{"compound": "In", "space_group": "Im-3m", "experimental value": "In (phase not stated): band gap = 0 eV (a metal, no gap)", "method": "WC", "calculated bandgap energy [eV]": 0.00}
{"compound": "buetschliite (K2CaC2O6)", "system": "Sr_{K}, 1 out of 8", "method": "DFT (r2SCAN)", "ΔE_sub [eV]": 1.09}
{"compound": "monoclinic ordered In0.625Ga0.125Al0.25P0.75Sb0.25", "space_group": "Pm", "method": "MACE-MPA-0+D3(BJ) (machine-learned potential)", "atomic volume [Å³/atom]": 25.4}
{"compound": "hexagonal Nb2MoN3", "space_group": "P-6m2", "method": "WC", "near-Fermi-level density of states (DOS, window half-width ≈ 0.4 eV) [states/eV per atom]": 0.313}
{"compound": "orthorhombic SrZrTe6", "space_group": "Amm2", "system": "2D sheet, 2 monolayers", "method": "DFT-PBE", "remark": "doubtful", "vacuum work function [eV]": 3.58}
{"compound": "tetragonal Ta2B", "space_group": "I4/mcm", "method": "DFT-PBEsol", "near-Fermi-level density of states (DOS, window half-width ≈ 0.4 eV) [states/eV per atom]": 0.450}
{"compound": "orthorhombic K2Se3", "space_group": "Cmc2_1", "experimental value": "volume = 30.89 Å³/atom (diffraction)", "method": "DFT-PBEsol", "atomic volume [Å³/atom]": 29.2}
{"compound": "rhombohedral Li4PdCdIn2", "space_group": "R3m", "system": "Cd_{Li}^{×} (site 2 of 4), 32-atom cell, chemical potentials of the pure elements", "method": "DFT-PBE", "energy of formation [eV]": 0.26}
{"compound": "Ta3CN2", "space_group": "Ama2", "system": "(010) surface, 13.6 Å film", "method": "DFT-PBE", "near-Fermi-level density of states (DOS, window half-width ≈ 0.2 eV) [states/eV per atom]": 0.380}
{"compound": "GaAl5Sb6", "space_group": "Pm", "system": "neutral Sb vacancy (site 5 of 6), 24-atom cell, from the pure elements", "method": "PBE+D3", "remark": "doubtful: it includes the strain energy of another functional's geometry", "energy of formation [eV]": 3.27}
{"compound": "hexagonal HfWN2", "space_group": "P-6", "method": "DFT-PBEsol", "near-Fermi-level density of states (DOS, window half-width ≈ 0.4 eV) [states/eV per atom]": 0.128}
{"compound": "monoclinic ordered BiBr0.5I2.5", "space_group": "Cm", "system": "2D sheet, 4 monolayers", "method": "PBE+D3(BJ)", "remark": "doubtful", "E_vac − E_CBM [eV]": 4.34}
{"compound": "tetragonal BaPbTi2O6", "space_group": "I4mm", "method": "DFT-PBE", "atomic volume [Å³/atom]": 13.6}
{"compound": "orthorhombic AgAuPdSn", "space_group": "Pmn2_1", "system": "(100)-oriented surface, 9.4 Å thick film", "method": "DFT-PBEsol", "γ_surf [J/m^2]": 0.90}
{"compound": "trigonal ordered Ta0.5Nb0.5C", "space_group": "P-3m1", "method": "DFT-PBEsol", "near-Fermi-level density of states (DOS, window half-width ≈ 0.4 eV) [states/eV per atom]": 0.337}
{"compound": "monoclinic ordered Mg0.375Zn0.625Te", "space_group": "Cm", "method": "PET-MAD-S 1.6 (machine-learned potential)", "bulk modulus B [GPa]": 42}